Calculated properties

niobium monocarbide (NbC) in F-43m, +1.5% uniaxial strain along [111] by r2SCAN → cell volume per atom 14.4 Å3/atom [observed: unstrained NbC (Fm-3m): volume = 11.16 Å³/atom (diffraction)]
Zr3CN2 in C2/m, +1% uniaxial strain along [100] by PBE → cell volume per atom 12.5 Å3/atom
lanthanum niobate (LaNbO4) in Pmn21 by PBE → cell volume per atom 16.1 Å3/atom [observed: LaNbO4 (C2/c): volume = 13.95 Å³/atom (diffraction)]
wurtzite zinc sulphide in P63mc by PBE → cell volume per atom 20.2 Å3/atom [observed: volume = 19.81 Å³/atom (diffraction)]
anatase-type zirconium dioxide in I41/amd by optB88-vdW → cell volume per atom 14.6 Å3/atom [observed: ZrO2 (P21/c): volume = 11.88 Å³/atom (diffraction)]
CoDyRbTe3 in Cmcm by PBE → cell volume per atom 34.6 Å3/atom
barium antimonate (BaSb2O6) in P-31m, +1.2% biaxial strain in the (0001) plane by PBE → cell volume per atom 16.6 Å3/atom [observed: unstrained BaSb2O6 (P-31m): volume = 15.59 Å³/atom (294 K, diffraction)]
ScInGaAlN4 in P1, P1 order with 56% unlike pairs by PET-OMAD-S (machine-learned potential) → cell volume per atom 12.8 Å3/atom
rock salt scandium nitride in Fm-3m by r²SCAN+rVV10 → cell volume per atom 11.4 Å3/atom [observed: volume = 11.39 Å³/atom (diffraction)]
CdGeNAs in P3m1, at 2 GPa by PET-OMAD-S (machine-learned potential) → cell volume per atom 18.8 Å3/atom
o-diphosphorus pentoxide by MACE-MPA-0 (machine-learned potential) → cell volume per atom 13.8 Å3/atom [observed: volume = 12.45 Å³/atom (diffraction)]
Si2CGe in R3m, +3% uniaxial strain along [0001] by r²SCAN+rVV10 → cell volume per atom 15.1 Å3/atom
Ag7Nb in Im-3m by PBE → cell volume per atom 18.0 Å3/atom
ordered WS0.75Se1.25 in Cm, -3% uniaxial strain along [010] by PET-OMat-S+D3(BJ) (machine-learned potential) → cell volume per atom 18.7 Å3/atom
Cd2Ni3Co3C2 in P4mm by LDA → cell volume per atom 10.6 Å3/atom
AlGa4BSb6 in Cm by PBEsol → cell volume per atom 26.7 Å3/atom
CuLi2I3 in P-3m1 by PBEsol → cell volume per atom 24.4 Å3/atom
Ge2Si2C in R3m by MACE-MPA-0 (machine-learned potential) → cell volume per atom 17.3 Å3/atom
ordered ZnSe0.5S0.5 in P-4m2 by PBEsol → cell volume per atom 20.8 Å3/atom
GaScO3 in C2/m by MACE-MPA-0+D3(BJ) (machine-learned potential) → cell volume per atom 11.1 Å3/atom
Ga2In6Se5S3 in Pm by LDA → cell volume per atom 26.4 Å3/atom
In3AlP4 in Pmmm by PBEsol → cell volume per atom 19.8 Å3/atom
silica (SiO2) in C2 by PBE → cell volume per atom 17.5 Å3/atom [observed: SiO2 (P3121): volume = 12.58 Å³/atom (diffraction)]
Zn6MgO7 in Imm2 by PBE → cell volume per atom 12.4 Å3/atom